Computed values

monoclinic C₂F₄ (P2₁/c) by rev-vdW-DF2 => calculated electronic band gap 4.69 eV
orthorhombic TiW₂ (Fmmm) by r2SCAN (remark: the magnetic order is undecided) => maximum on-site magnetic moment 0.24 μ_B, net magnetization 0.00 T, Fermi-level spin polarization magnitude 0.00 %, E(lowest non-FM order) − E(FM) -4 meV per magnetic atom
Fe2CoAl (F-43m) by r2SCAN+DMFT at 600 K with a fixed double counting => relative change in resistivity for a tenfold reduction in the assumed scattering rate 1 %, DMFT-calculated S²/ρ in the PM phase at 600 K 1.3 μW/(cm K²), κe(600 K) from paramagnetic DMFT 7.3 W/mK
Co2In3 (C2/m) by r2SCAN => maximum on-site magnetic moment 1.52 μ_B, net magnetization 0.00 T, Fermi-level spin polarization magnitude 0.00 %, E(lowest non-FM order) − E(FM) -61 meV per magnetic atom
ScTiN2 (R-3m) by r2SCAN => ρ 4.87 g/cc, decomposition energy ΔEd (compound minus competing phases) -1 meV per atom, E_coh 6.64 eV per atom
cubic Mg₂ZrSn (Fm-3m) by r2SCAN => a* minus b* in the CIE L*a*b* colour space -6.4
orthorhombic AgInSnS₄ (Imma) by HSE06 => n-type Fermi surface complexity factor Nv*K* from HSE06 0.9, minimum eigenvalue of the electron effective mass tensor at the HSE06 level 0.18 mₑ, me* (HSE06, heaviest direction) 0.20 mₑ, smallest HSE06-calculated vertical energy difference between the electron band and the next band near the CB edge 0.25 eV, assured n-type complexity factor calculated with the HSE06 hybrid functional 0.9, assured electron density-of-states effective mass (HSE06) 0.18 mₑ
cubic Ca₄Os₆O₁₉ (I23) by r2SCAN => net magnetic moment μ 0.00 μ_B/atom
rhombohedral Ac₄N₃ (01-18) surface (R-3m) by r2SCAN => vacuum work function 2.51 eV
cubic Ni₃InN (Pm-3m) by r2SCAN => shear modulus μ 72 GPa, elastic modulus (E) 194 GPa
trigonal Bi₄In₂Se₉ (P-3c1) by HSE06+D3 => cell volume per atom 27.9 Å³/atom
SrInBi (P4/nmm) by r2SCAN+rVV10, from the Fermi surface => direction-averaged plasma frequency 2.95 eV
tetragonal CuGaTe₂ (I-42d), temperature: 300 by Boltzmann equation in PET-MAD, on a structure that the potential relaxed and DFT didn't => average phonon thermal conductivity at 300 K from Boltzmann transport with an ML potential 12.10 W/mK, phonon thermal conductivity in the direction of highest conductivity at 300 K from Boltzmann transport calculations with an ML potential 12.19 W/mK, LTC in the most thermally resistive direction at 300 K from the phonon Boltzmann equation with MLIP force constants 11.94 W/mK, κL,max/κL,min at 300 K (MLIP, BTE) 1.02, MLIP-BTE average κ_lat at 300 K with no isotope scattering 12.37 W/mK, mean relative phonon linewidth at 300 K (BTE, machine-learning potential) 0.97 % [experimental value: thermal conductivity = 0.064 W/(cm K) (chalcopyrite)]
MgAl2GeN4 (I-42m), temperature: 300 by PBEsol => phonon thermal conductivity κph in the best heat-conducting direction at 300 K (Boltzmann transport, PBEsol functional) 84.56 W/mK, κl,avg (300 K, isotopically pure, BTE, PBEsol) 94.08 W/mK, relative contribution of four-phonon processes to the scattering of heat-carrying modes at 300 K, from the Boltzmann transport equation with the PBEsol functional 1.7 %, MFP above which phonons contribute half of κL at 300 K from the Boltzmann transport equation with PBEsol 177.3 nm, a-axis lattice thermal conductivity at 300 K (BTE, PBEsol) 84.56 W/mK, κph,b (300 K, PBEsol BTE) 84.56 W/mK
ScFeC2 (P4/nmm) by r2SCAN => ρ 5.00 g/cc, decomposition energy ΔEd (compound minus competing phases) 41 meV per atom, E_coh 6.27 eV per atom, density of states at the Fermi level 0.27 per eV per atom
tetragonal Co₂FeO₄ (P4₁22), temperature: 300, grain: 50 by Boltzmann equation in PET-OMat, on a structure that the potential relaxed and DFT didn't => coherence (tunnelling) conductivity normalised to total κL at 300 K (BTE, MLIP force constants) 1.82 %, Γ_4ph/Γ_total of heat-carrying modes (300 K, BTE, ML potential) 3.3 %, phonon mean free path at which the normalized cumulative κL reaches 0.5 (BTE with an MLFF, T = 300 K) 188.6 nm, BTE-calculated a-axis lattice thermal conductivity κL at T = 300 K using a machine learning potential (MLP) 24.48 W/mK, phononic thermal conductivity κph parallel to the crystallographic b axis at 300 K from the BTE with a machine learning potential (MLP) 24.48 W/mK, κL along c at 300 K (MLIP-BTE) 28.12 W/mK
tetragonal SrAg₂GeS₄ (I-42m) by HSE06 => formation energy per atom -0.85 eV per atom
orthorhombic BiOS (110) surface (Cmce) by r2SCAN+rVV10 => γ_surf 0.51 J/m^2
Mn2SiO4 (Pnma) by r2SCAN+U => cell volume per atom 11.6 Å³/atom [experimental value: volume = 11.62 Å³/atom (diffraction)]
BiSb3S6 (P21/m) by r2SCAN+rVV10 => bulk modulus B0 32 GPa
orthorhombic MgNb₃N₄ (Cmmm) by r2SCAN => current spin polarization P (majority minus minority) 0.00 %, minimum plasma frequency over all directions 4.59 eV, largest plasma energy ħω_p along any direction 6.86 eV, ρλ 11.1 10⁻¹⁶ Ω m², resistivity–mean free path product along the most favorable axis 7.5 10⁻¹⁶ Ω m², resistivity × electron MFP, worst axis 15.3 10⁻¹⁶ Ω m²
orthorhombic Ba₂MnTe₃ (Pnma) by Boltzmann equation in r2SCAN (remark: without scattering by spins) => anisotropy factor κ_lat(max)/κ_lat(min) at T = 300 K from the BTE with the r2SCAN meta-GGA 1.84, smallest principal value of the lattice thermal conductivity tensor at 300 K from the Boltzmann transport equation with r²SCAN 0.88 W/mK, orientationally averaged κ_lat at 300 K from r2SCAN 1.15 W/mK
orthorhombic SrO₃ (Aea2) by r2SCAN+rVV10 => bulk modulus B0 69 GPa
rhombohedral YSc₃Ni₄ (R-3m) by G₀W₀@r2SCAN => G0W0 electron lifetime at 2 eV 6.5 fs, λ_IMFP of electrons at an energy of 2 eV (G0W0) 1.3 nm, λ_IMFP of electrons at an energy of 5 eV (G0W0) 0.4 nm, τh at 2 eV (G₀W₀) 5.7 fs, inelastic scattering length of holes at 2 eV in the G0W0 approximation 0.5 nm